{"formula": "PbCd2Cl6", "sg": "P-31m, no. 162", "xc": "r2SCAN", "magnetic moment per atom [μB per atom]": 0.00}
{"formula": "MnBe2(20-21) surface", "sg": "P6_3/mmc, no. 194", "xc": "r2SCAN", "γ_surf [J m⁻²]": 2.66}
{"formula": "Pd3Tl2S2", "sg": "R-3m", "xc": "r2SCAN", "heat of formation [eV atom⁻¹]": -0.42}
{"formula": "La3Cr2N6", "sg": "I4/mmm, no. 139", "xc": "r²SCAN+rVV10", "highest magnetic moment on any atom [μ_B]": 1.20, "net magnetization [T]": 0.00, "magnitude of the spin polarization at the Fermi level [%]": 0.00}
{"formula": "CuNi3O6", "sg": "R3", "case": "neutral O vacancy, O-rich", "xc": "r2SCAN", "energy of formation [eV]": 1.91}
{"formula": "NaScP2S6", "sg": "Fdd2, no. 43", "xc": "r2SCAN", "incompressibility [GPa]": 17}
{"formula": "Cu2BeSiTe4", "sg": "I-4, no. 82", "xc": "r2SCAN", "heat of formation [eV atom⁻¹]": -0.21}
{"formula": "LaPd2Zn2", "sg": "I4/mmm, no. 139", "xc": "r2SCAN", "shear modulus G [GPa]": 14, "E [GPa]": 39}
{"formula": "Mg3HgTe4", "sg": "P-43m", "case": "(100) surface", "xc": "the study of adsorption in HSE06+D4 (starting from r²SCAN's structures)", "energy of adsorption of oxygen from D4-corrected HSE06 [eV]": 0.74, "energy of adsorption of sulfur from D4-corrected HSE06 [eV]": 0.37, "difference in adsorption energies ΔE_ads(O) − ΔE_ads(S) from D4-corrected HSE06 [eV]": 0.38}
{"formula": "hexagonal BaTiO3", "sg": "P63/mmc", "xc": "a search for surface states (r²SCAN)", "remark": "may differ on a face or cut of like energy; the crystal distorts in a learned potential", "calculated intrusion of empty surface bands into the bulk gap [eV]": 0.00, "calculated band gap narrowing due to occupied surface states [eV]": 0.29, "calculated total extent of surface states into the band gap [eV]": 0.29}
{"formula": "wolframite-type ScNbO4", "sg": "P2/c, no. 13", "case": "point defect Cl(i)", "xc": "r2SCAN", "lattice volume expansion due to a single chlorine interstitial [Å3]": 9.8, "net cell magnetic moment change ΔM for one added Cl atom [μ_B]": 1}
{"formula": "ordered ZnSe0.8S0.2", "sg": "R3m, no. 160", "experimental value": "ZnSe0.8S0.2 (P63mc): band gap 2.84 eV (nanostructure, UV-vis absorption edge)", "xc": "HSE06", "calculated band-gap energy [eV]": 2.45}
{"formula": "Cu2MgSn3S8", "sg": "R-3m", "xc": "r²SCAN+rVV10", "mean surface energy of the equilibrium morphology [J m⁻²]": 0.66, "degree of flatness of the equilibrium particle shape": 1.12, "elongation of the equilibrium crystal habit": 1, "Wulff shape sphericity Ψ": 0.95, "5 nm particle formation energy [eV atom⁻¹]": -0.578}
{"formula": "ZrPdAl2", "sg": "Cmcm, no. 63", "xc": "r2SCAN", "incompressibility [GPa]": 137}
{"formula": "Ag8Cu8Hg8MnGe7S32", "sg": "I-4, no. 82", "xc": "r2SCAN", "magnetic moment per atom [μB per atom]": 0.05}
{"formula": "HfZr2Sb", "sg": "I-4, no. 82", "xc": "r2SCAN", "incompressibility [GPa]": 116}
{"formula": "TiBe8Sn7As12P4(-121) surface", "sg": "P1, no. 1", "xc": "r2SCAN", "γ_surf [J m⁻²]": 0.91}
{"formula": "NiSiO3", "sg": "R-3", "xc": "r²SCAN+U+rVV10", "magnetic moment per atom [μB per atom]": 0.00}
{"formula": "NaHgGe(011) surface", "sg": "P2_1/c, no. 14", "xc": "r2SCAN", "γ_surf [J m⁻²]": 0.42}
{"formula": "MgNiSiO4", "sg": "Pnma", "xc": "r²SCAN+U", "incompressibility [GPa]": 149}
{"formula": "Gd11BiAl20O48(100) surface", "sg": "F222, no. 22", "xc": "r2SCAN", "γ_surf [J m⁻²]": 1.62}
{"formula": "Zr5C3N2", "sg": "R-3m, no. 166", "xc": "r²SCAN+rVV10", "heat of formation [eV atom⁻¹]": -1.48}
{"formula": "Ba2La(CO3)3F", "sg": "P21/m", "xc": "an estimate of Ce³⁺'s light (r²SCAN+U ΔSCF and a learned potential's force constants, scaled to measurement)", "est. Ce(III) 5d-to-4f transition energy in emission [eV]": 4.18}
{"formula": "Zr5Si2Te2", "sg": "Cmce, no. 64", "xc": "r2SCAN", "theoretical density [g cm⁻³]": 6.75, "E_compound − E_competing phases [meV atom⁻¹]": -2, "E_coh [eV atom⁻¹]": 5.68, "DOS at E_F [per eV per atom]": 0.32}
{"formula": "Fe5Zn3", "sg": "R-3m", "xc": "r2SCAN", "shear modulus G [GPa]": 47, "E [GPa]": 127}
{"formula": "Cu2HgGeTe3S(001) surface", "sg": "Cm, no. 8", "xc": "r2SCAN", "γ_surf [J m⁻²]": 0.32}
{"formula": "Bi2SbTe3", "sg": "P-3m1, no. 164", "xc": "r2SCAN", "mean atomic volume [A^3/atom]": 35.5}
{"formula": "GeAsTe2", "sg": "P4/mmm, no. 123", "case": "point defect F(i)", "xc": "r²SCAN+rVV10", "lattice volume expansion due to a single fluorine interstitial [Å3]": 112.1, "net cell magnetic moment change ΔM for one added F atom [μ_B]": 0.00}
{"formula": "wollastonite (CaSiO3)", "sg": "P-1", "case": "Sc on Ca's site", "xc": "the study of a defect in HSE06 (with r²SCAN's lattice and size correction)", "HSE06 donor ionization energy [eV]": 0.71, "defect acceptor charge transition level (CTL) relative to E_V from the HSE06 hybrid functional [eV]": 6.54, "deepest defect transition level measured from the nearer of the VBM and CBM (HSE06) [eV]": 0.71}
{"formula": "La5Si3O13", "sg": "P6_3/m, no. 176", "xc": "r2SCAN", "elongation of the equilibrium crystal habit": 1.47, "degree of flatness of the equilibrium particle shape": 1, "relative area of the most exposed facet family in the Wulff construction [%]": 67, "mean surface energy of the equilibrium morphology [J m⁻²]": 0.61, "5 nm particle formation energy [eV atom⁻¹]": -3.425, "Wulff shape sphericity Ψ": 0.90}
{"formula": "GaHf3N2", "sg": "P6_3/mmc, no. 194", "xc": "r2SCAN", "shear modulus G [GPa]": 130, "E [GPa]": 320}
{"formula": "Sc5Ga2Sb(011) surface", "sg": "Cmcm, no. 63", "xc": "r²SCAN+rVV10", "γ_surf [J m⁻²]": 1.49}